Calculated properties

Within r²SCAN+rVV10, Ge4Se3Te [Pm] is found to have a volume of 24.9 Å³/atom.
K4AgInH8 [Cmmm] was studied in WC, where its volume equals 19.3 Å³/atom.
FePt3Ni2 [Pmmm] was studied in MACE-MPA-0 (machine-learned potential), where its volume equals 13.6 Å³/atom.
Within DFT (PBEsol), MgCd4ZnS6 [P3m1] (+2.4% (10-10) biaxial strain) is found to have a volume of 24.0 Å³/atom.
GaAlNP [P3m1] (-1% biaxial strain in the (10-10) plane) was studied in r²SCAN+rVV10, where its volume equals 15.2 Å³/atom.
AuCu3-type YSn3 [Pm-3m] was studied in MACE-MPA-0 (machine-learned potential), where its volume equals 26.3 Å³/atom.
Within PBE+D3(BJ), TiZrS4 [P3m1] is found to have a volume of 20.4 Å³/atom.
Li4Ga4SSe7 [P3m1] was studied in r²SCAN+D3(BJ), where its volume equals 22.7 Å³/atom.
Within SevenNet-l3i5 (machine-learned potential), Au2Ni2Pd2InGe [P3m1] (at 6 GPa) is found to have a volume of 15.5 Å³/atom.
Within PET-MAD-S 1.6+D3(BJ) (machine-learned potential), WSSe [P-3m1] (+1% (0001) biaxial strain) is found to have a volume of 19.6 Å³/atom.
Ir2PtCoSi4 [Pm] was studied in DFT (PBEsol), where its volume equals 13.7 Å³/atom.
Within PBE+D3, GaAlNSb [R3m] is found to have a volume of 19.3 Å³/atom.
Ni4GeSi [C2/m] (at 6 GPa) was studied in CHGNet 0.3.0 (machine-learned potential) (remark: doubtful), where its volume equals 12.5 Å³/atom.
ScAuCdAl [F-43m] was studied in DFT-LDA, where its volume equals 17.6 Å³/atom.
MgCoO2 [Pmc21] (-2.25% (001) biaxial strain) was studied in DFT (PBEsol), where its volume equals 11.3 Å³/atom.
Within DFT-LDA, CsAgF2 [P4/mmm] is found to have a volume of 19.4 Å³/atom.
PbSnF4 [C2221] (+1% biaxial strain in the (010) plane) was studied in DFT (PBEsol), where its volume equals 17.9 Å³/atom.
Within MACE-MPA-0 (machine-learned potential), VMoN2 [P-6m2] (+2% (0001) biaxial strain) is found to have a volume of 9.7 Å³/atom.
Within SevenNet-0 (machine-learned potential), Mg2HfZrO6 [P4/mmm] is found to have a volume of 13.8 Å³/atom.
W3Mo2Si10 [C2/m] was studied in SevenNet-0 (machine-learned potential), where its volume equals 13.7 Å³/atom.
Co5Pd3 [C2/m] (uniaxial [010] strain of -1.5%) was studied in PET-OMat-S (machine-learned potential), where its volume equals 12.7 Å³/atom.
When LiF (Fm-3m) is measured, the volume is 8.17 Å³/atom (diffraction). Within SCAN, rock-salt LiF is found to have a volume of 8.1 Å³/atom.
Within MACE-MPA-0 (machine-learned potential), La4Hf3O12 [R-3] is found to have a volume of 13.8 Å³/atom.
K5AgSe3 [P-62m] was studied in r2SCAN meta-GGA, where its volume equals 36.5 Å³/atom.
As measured, Ni2CuSn (Fm-3m) at ambient pressure has a volume of 13.05 Å³/atom (diffraction). Ni2CuSn [F-43m] (at 1.5 GPa) was studied in DFT (PBEsol), where its volume equals 12.8 Å³/atom.
CoRuSi2 [P4mm] (at 12 GPa) was studied in DFT (PBE), where its volume equals 11.7 Å³/atom.
ZrTaWSi6 [P2] was studied in DFT (PBE), where its volume equals 14.9 Å³/atom.
FePtPd6 [P4/mmm] was studied in EAM (force field), where its volume equals 14.3 Å³/atom.
Within r2SCAN meta-GGA, PtCo3V2Si2 [Pm] is found to have a volume of 12.2 Å³/atom.
Within PBE+U, FeI2O6 [P21] is found to have a volume of 16.1 Å³/atom.
Measurements on TiO2 (P42/mnm) find a volume of 10.39 Å³/atom (diffraction). cubic TiO2 [Fm-3m] was studied in GFN1-xTB (tight binding), where its volume equals 9.0 Å³/atom.
Within DFT (PBE), RhCuAl4 [I422] (uniaxial [110] strain of -1%) is found to have a volume of 15.3 Å³/atom.